{"formula": "HfVN₂(112̄0) slab", "sg": "P6̄m2, hexagonal", "case": "t_film = 7.3 Å", "xc": "DFT (PBEsol)", "work function φ [eV]": 3.90}
{"formula": "GaAl₅(100) slab", "sg": "C2/m, monoclinic", "case": "t_film = 12.0 Å", "xc": "DFT (PBE)", "work function φ [eV]": 4.04}
{"formula": "PdNiGe₂(100) slab", "sg": "Pmn2₁, orthorhombic", "case": "t_film = 3.5 Å", "xc": "r2SCAN meta-GGA", "work function φ [eV]": 4.98}
{"formula": "AlCu(112̄0) slab", "sg": "R3̄m, rhombohedral", "case": "t_film = 5.5 Å", "xc": "DFT (PBEsol)", "work function φ [eV]": 4.08}
{"formula": "B1 hafnium(IV) carbide(110) slab", "case": "t_film = 6.5 Å", "experimental value": "HfC (Fm-3m): work function 3.4 eV", "xc": "DFT (PBEsol)", "work function φ [eV]": 3.36}
{"formula": "MoSSe", "sg": "P63mc", "case": "sheet, 4 layers", "xc": "PBE+D3(BJ)", "remark": "doubtful", "work function φ [eV]": 3.59}
{"formula": "MgSnBi₂(112̄0) slab", "sg": "R3m, rhombohedral", "case": "t_film = 7.3 Å", "xc": "revPBE", "work function φ [eV]": 4.26}
{"formula": "SrCaPt₂Cd(010) slab", "sg": "Imm2, orthorhombic", "case": "t_film = 8.8 Å", "xc": "DFT (PBEsol)", "work function φ [eV]": 3.30}
{"formula": "CrTiHfN₃(110) slab", "sg": "I4mm, tetragonal", "case": "t_film = 6.5 Å", "xc": "DFT-LDA", "work function φ [eV]": 3.08}
{"formula": "NbSe₂ (niobium(IV) selenide)", "sg": "P6₃/mmc, hexagonal", "case": "2D sheet, 2 ML", "experimental value": "NbSe2 (P63/mmc): work function 5.9 eV", "xc": "DFT-LDA", "work function φ [eV]": 5.83}
{"formula": "Au₉HgSn₂(100) slab", "sg": "C2, monoclinic", "case": "t_film = 8.8 Å", "xc": "r2SCAN meta-GGA", "work function φ [eV]": 4.56}
{"formula": "Ti3CN2", "sg": "C2/m", "case": "(100) surface, 13.5 Å film", "xc": "r2SCAN meta-GGA", "work function φ [eV]": 3.51}
{"formula": "GeSiC(010) slab", "sg": "Imm2, orthorhombic", "case": "t_film = 3.4 Å", "xc": "DFT (PBEsol)", "work function φ [eV]": 3.68}
{"formula": "HfTaN₂(112̄0) slab", "sg": "P6̄m2, hexagonal", "case": "t_film = 9.1 Å", "xc": "vdW-DF2", "work function φ [eV]": 3.89}
{"formula": "TaW(010) slab", "sg": "Cmmm, orthorhombic", "case": "t_film = 13.9 Å", "xc": "RPBE", "work function φ [eV]": 4.64}
{"formula": "MnFeSSe", "sg": "Pmm2, orthorhombic", "case": "2D sheet, 1-layer-thick film", "xc": "rVV10", "remark": "doubtful", "work function φ [eV]": 4.49}
{"formula": "HfNbCN(112̄0) slab", "sg": "R3m, rhombohedral", "case": "t_film = 6.3 Å", "xc": "DFT (PBE)", "work function φ [eV]": 3.63}
{"formula": "marcasite-type nickel diantimonide(100) slab", "case": "t_film = 5.2 Å", "xc": "DFT (PBE)", "work function φ [eV]": 4.53}
{"formula": "WC-type tantalum(III) nitride(112̄0) slab", "case": "t_film = 7.3 Å", "experimental value": "TaN (phase not stated): work function 4.3 eV (film, approximate, gate metal)", "xc": "DFT (PBEsol)", "work function φ [eV]": 4.47}
{"formula": "CuSnO2", "sg": "P4mm", "case": "sheet, 2 layers", "xc": "PBE+D3", "remark": "doubtful", "work function φ [eV]": 5.06}
{"formula": "Co (cobalt metal)", "sg": "Fd3̄m, cubic", "case": "(111) face, t_film = 9.4 Å", "experimental value": "Co (hcp, P63/mmc): work function 5 eV", "xc": "r2SCAN+rVV10", "work function φ [eV]": 5.02}
{"formula": "BaAgO₂", "case": "thin (001)-oriented layer, ~9 Å thick, indexed on the ordered crystal's axes, outermost Ba replaced by Rb", "xc": "r2SCAN meta-GGA", "work function φ [eV]": 4.74}
{"formula": "ordered Mg₀.₂₅Zn₀.₇₅O(010) slab", "sg": "Amm2, orthorhombic", "case": "t_film = 4.0 Å", "xc": "DFT-LDA", "work function φ [eV]": 5.83}
{"formula": "GeGaSbTe₄", "case": "2D sheet", "xc": "DFT (PBE)", "remark": "doubtful", "work function φ [eV]": 4.79}